Simulation summary

In3GaSb4 (P3m1) by PBEsol -> enthalpy of formation -0.06 eV/atom
K2Li8TaNbO10 (P1) by PBE (remark: doubtful: it includes the strain energy of another functional's geometry) -> enthalpy of formation -2.28 eV/atom
Co2ZrWO8 (Amm2) by r2SCAN (remark: not the ground state; doubtful: it includes the strain energy of another functional's geometry) -> enthalpy of formation -1.96 eV/atom
Ba2PS6Sb (Fm-3m) by MACE-MPA-0 (machine-learned potential) -> enthalpy of formation -0.86 eV/atom
CCrMoSi (R3m) by r2SCAN -> enthalpy of formation -0.01 eV/atom
In2Se2SnTe2 (R3m) by rev-vdW-DF2 -> enthalpy of formation -0.36 eV/atom
Hg2O7Os2 (Fd-3m) by PBE -> enthalpy of formation -0.74 eV/atom
PdAu (Pm-3m) by PBE -> enthalpy of formation -0.06 eV/atom
FeMnNi (P3m1) by LDA -> enthalpy of formation -0.05 eV/atom
O4TaW (Cmmm) by revPBE -> enthalpy of formation -2.14 eV/atom
HfN3NbTi (Imm2) by PBEsol -> enthalpy of formation -1.72 eV/atom
Ta8Nb2B5 (C2/m) by PBE (remark: doubtful: it includes the strain energy of another functional's geometry) -> enthalpy of formation -0.39 eV/atom
IrPt (R-3m) by LDA (remark: doubtful: it includes the strain energy of another functional's geometry) -> enthalpy of formation 0.10 eV/atom
O6Sn2SrZn (P4/mmm) by PBE -> enthalpy of formation -1.48 eV/atom
HfNbSi2 (Pmmm) by MACE-MPA-0 (machine-learned potential) -> enthalpy of formation -0.38 eV/atom
BiCl3, 2D slab by SevenNet-0 (machine-learned potential) -> enthalpy of formation -1.08 eV/atom
GaHO2 (P213) by PBEsol -> enthalpy of formation -1.57 eV/atom [observed: GaHO2 (Pnma): formation enthalpy -705.1 kJ/mol (powder, from solubility measurements and heat-capacity entropy)]
c-BP by PBE (remark: doubtful: it includes the strain energy of another functional's geometry) -> enthalpy of formation -0.43 eV/atom [observed: formation enthalpy -115 kJ/mol (give or take 0.024, from β-rhombohedral boron and white phosphorus, at 298 K, by fluorine combustion calorimetry)]
C3Tl4 (R-3m) by PW91 (remark: doubtful: it includes the strain energy of another functional's geometry) -> enthalpy of formation 1.58 eV/atom
H3LiO3Si (Pna21) by PBE+D3(BJ) -> enthalpy of formation -1.39 eV/atom
Ge5HfN8 (R-3m) by LDA -> enthalpy of formation -0.49 eV/atom
ordered TiHg0.5Cd0.5 (Fm-3m) by MACE-MPA-0 (machine-learned potential) -> enthalpy of formation 0.06 eV/atom
AuAlAsBr (R3m) by SevenNet-0 (machine-learned potential) -> enthalpy of formation -0.35 eV/atom
AuCuSn2 (R3) by PET-OMat-S (machine-learned potential) -> enthalpy of formation -0.12 eV/atom
ordered Mg0.6Zn0.4O (R-3m) by r2SCAN (remark: doubtful: it includes the strain energy of another functional's geometry) -> enthalpy of formation -2.39 eV/atom
YNiSi3 (Cmmm) by PET-OMat-S (machine-learned potential) -> enthalpy of formation -0.69 eV/atom
Mg2O8Pd3 (P63mc) by PBEsol -> enthalpy of formation -1.17 eV/atom
Nb3MoSe6Te2 (Pm) by rev-vdW-DF2 -> enthalpy of formation -0.71 eV/atom
BaSrCaMgSi2O8 (P3m1) by MACE-MPA-0 (machine-learned potential) -> enthalpy of formation -3.12 eV/atom
C15 MgZn2 (Fd-3m), started as Fd-3m by PBE (remark: doubtful: it includes the strain energy of another functional's geometry) -> enthalpy of formation -0.13 eV/atom [observed: MgZn2 (P63/mmc): formation enthalpy -32.7 kJ/mol (298 K, tin solution calorimetry)]
delafossite AgAlO2 (R-3m) by LDA -> enthalpy of formation -2.33 eV/atom
Al2CuRu (Amm2) by PBE (remark: doubtful: it includes the strain energy of another functional's geometry) -> enthalpy of formation -0.51 eV/atom